Simulation summary

Ba2ZrPbO6 (P4/mmm, tetragonal) by PBEsol -> a 4.232 angstrom, c 8.420 angstrom, theoretical density 7.368 g/cm3, average nearest-neighbor distance 2.270 angstrom, shortest Zr nearest-neighbour distance 2.056 angstrom, maximum first-shell Zr–neighbour separation r_max 2.116 angstrom
Ge2SbAsTe5 (P3m1, trigonal), +1% (0001) biaxial strain, out-of-plane dimension fixed by rev-vdW-DF2 -> ΔE vs. the undeformed cell 1.888 meV per atom, mean biaxial stress (tension positive) 1.046 GPa
GeSn5 (P3m1, trigonal) by GFN1-xTB (tight binding) -> atomic volume 32.3 A^3/atom
TiO2 (C222_1, orthorhombic) by HSEsol -> calculated lowest direct band-gap energy E_dir 4.805 eV [experiment: TiO2 (anatase, I41/amd): smallest direct gap 3.98 eV (experiment quoted from earlier work)]
ordered In0.25Ga0.75Se0.625S0.375 (P3m1, trigonal) by PBE+D3(BJ) -> atomic volume 24.5 A^3/atom
h-BN, under +2.25% shear between [1-100] and [11-20] by rev-vdW-DF2 -> lowest Γ-point phonon frequency excluding acoustic modes (imaginary reported as negative) 34.57 cm-1
MoO3, 2D form, -2% in-plane biaxial strain by PBEsol -> ΔE vs. the undeformed cell 8.805 meV per atom, avg. in-plane σ2D (tension > 0) -3.961 N/m
Mo3ZrS8 (P-6m2, hexagonal) by PBEsol (remark: doubtful: it includes the strain energy of another functional's geometry) -> formation energy per atom -1.02 eV/atom
zinc-blende GaAs (F-43m), +4.5% uniaxial strain along [110] by bond-order (force field) (remark: without LO-TO splitting) -> highest phonon wavenumber at q = 0 (without LO–TO splitting) 298 cm-1 [experiment: unstrained GaAs (F-43m): highest zone-centre phonon 268.2 cm⁻¹ (far-infrared ellipsometry)]
CoPt2NiSi2 (R-3m, rhombohedral) by r2SCAN -> magnetic moment per atom 0.35 μB/atom
GaBiO4 (P3_121, trigonal), biaxial ε∥ = +1.5%, (0001) plane by PBE -> effective mass of electrons 0.41 mₑ
clinopyroxene MgGeO3 (C2/c, monoclinic), +4.5% [001] uniaxial strain by PBE -> mh* (harmonic average over directions) 2.232 mₑ, ΔE vs. the undeformed cell 13.16 meV per atom, σ_uniaxial (tensile > 0) 8.542 GPa
Ag2Cd (Immm, orthorhombic), biaxial ε∥ = +1.2%, (001) plane by PET-OMat-S (machine-learned potential) -> atomic volume 19.1 A^3/atom
InTe (P-6m2, hexagonal) by PBE+D3(BJ) -> lowest Γ-point phonon frequency excluding acoustic modes (imaginary reported as negative) 17.15 cm-1
HfSiO4 (P-42_1m, tetragonal), at the lattice parameters of HfTiO4 by PBE -> average nearest-neighbor distance 1.876 angstrom, average nearest-neighbor distance at the 6-coordinate Si site 1.923 angstrom
ordered SnS0.5Te0.5, 2D form, +2% in-plane biaxial strain by PBEsol -> ionization energy 4.40 eV
ordered Cd0.25Zn0.75S0.75Se0.25 (R3m, rhombohedral), biaxial ε∥ = +1%, (0001) plane by PBEsol -> calculated lowest direct band-gap energy E_dir 1.323 eV
B2 ZrRu (Pm-3m, cubic), P = 4 GPa by WC -> mean density of states in a window of roughly ±0.2 eV centred on EF 0.302 states/eV per atom
Sn2Ge5Si5 (Pm, monoclinic) by GFN1-xTB (tight binding) -> atomic volume 24.5 A^3/atom
SiGe2C (P-4m2), +1.5% uniaxial strain along [100], other dimensions held by PBE (remark: without LO-TO splitting) -> highest phonon wavenumber at q = 0 (without LO–TO splitting) 544 cm-1
CaCN2 (R-3m), +1% biaxial strain in the (0001) plane by PBEsol -> atomic volume 14.5 A^3/atom [experiment: unstrained CaCN2 (R-3m): volume 14.54 Å³/atom (diffraction)]
CaSc2Ge2 (P4mm, tetragonal), at the lattice parameters of CaSc2Si2 by PBE (remark: doubtful: the gap is so narrow that the bands may be crossed or inverted) -> calculated bandgap energy 0.12 eV
ScNbO4 (P-4m2, tetragonal), P = 9 GPa by PBE0 -> calculated lowest direct band-gap energy E_dir 4.341 eV [experiment: ScNbO4 (monoclinic wolframite-type, P2/c) at ambient pressure: band gap 4.8 eV (powder, UV-vis diffuse reflectance)]
HfTaFe4 (P6_3mc, hexagonal) by LDA -> mean density of states in a window of roughly ±0.4 eV centred on EF 1.293 states/eV per atom, spin polarisation of the electronic states near the Fermi level -10.62 %, highest spin magnetic moment among all atomic sites 1.389 μ_B
PtNiTe2 (R3m, rhombohedral), biaxial ε∥ = +1%, (0001) plane by PBE+D3(BJ) -> a 3.917 angstrom, c 18.72 angstrom, theoretical density 10.20 g/cm3, average nearest-neighbor distance 2.549 angstrom, shortest Te nearest-neighbour distance 2.489 angstrom, maximum first-shell Te–neighbour separation r_max 2.619 angstrom
CuScS2 (I-42d, tetragonal) by PBE -> atomic volume 21.3 A^3/atom [experiment: CuScS2 (P3m1): volume 18.40 Å³/atom (diffraction)]
BiSb3Se2Te4 (R3m, rhombohedral), -4.5% (0001) biaxial strain, out-of-plane dimension fixed by PBE+D3(BJ) -> average nearest-neighbor distance 2.944 angstrom, shortest Bi nearest-neighbour distance 2.993 angstrom, maximum first-shell Bi–neighbour separation r_max 3.005 angstrom
AuAg2CuIn (R3m, rhombohedral), P = 4 GPa by r2SCAN (remark: doubtful) -> mean density of states in a window of roughly ±0.2 eV centred on EF 0.248 states/eV per atom
B3 AlP, +2.4% [110] uniaxial strain by PBE (remark: doubtful: the result may have an error that comes from the set-up or the analysis) -> effective mass of electrons 0.35 mₑ
TiCrN2 (P4/mmm) by PBE -> mean density of states in a window of roughly ±0.2 eV centred on EF 0.352 states/eV per atom, average Fermi velocity 5.340 10⁵ m/s, spin polarisation of the electronic states near the Fermi level -7.64 %, highest spin magnetic moment among all atomic sites 2.072 μ_B
Cs3ZnCl5 (I4/mcm), -1.5% uniaxial strain along [110] by PBEsol -> ΔE vs. the undeformed cell 0.537 meV per atom, σ_uniaxial (tensile > 0) -0.275 GPa
Cd3NiO4 (I4mm, tetragonal), at the lattice parameters of Cd3PbO4 by LDA (remark: doubtful) -> mean density of states in a window of roughly ±0.2 eV centred on EF 0.503 states/eV per atom